According to DFT-r2SCAN, BaIn2Te4 (Cccm) has a density ρ of 5.33 g/cc, an E_hull (compound itself excluded from the hull) of -56 meV atom⁻¹ and an E_coh of 3.26 eV per atom.
In experiments on WCoB (Pnma), the volume is 10.20 Å³/atom (diffraction). At the DFT-r2SCAN level, WCoB (Pnma) shows a V/N of 10.1 Å³ per atom.
According to an optimally tuned hybrid (PBE-based), Sr2RhH5 (P4/nmm) has a tuned percentage of short-range HF exchange of 24.4 % and a ⟨r²⟩ − ⟨r⟩² of the Wannier function used for tuning of 3.40 Å².
At the LDA against the same mixture level, Sr2ZrTiO6 (I4/m) (compare: mixture) shows an E(compound) − E(competing-phase mixture) in DFT-LDA of 14 meV atom⁻¹.
At the DFT-r2SCAN level, LaWN3 (R3c) shows a density ρ of 9.34 g/cc, an E_hull (compound itself excluded from the hull) of -93 meV atom⁻¹ and an E_coh of 6.47 eV per atom.
According to DFT-r2SCAN, RbBaHgBi (F-43m) has a V/N of 39.1 Å³ per atom.
According to DFT-PBE, Zr6Co2Cu (I4/mcm) has a density ρ of 7.25 g/cc, an E_hull (compound itself excluded from the hull) of 8 meV atom⁻¹, an E_coh of 5.86 eV per atom and an electronic DOS g(EF) of 1.03 per eV per atom.
According to DFT-r2SCAN, beta-TiCu4 has a theoretical Eg of 0.00 eV.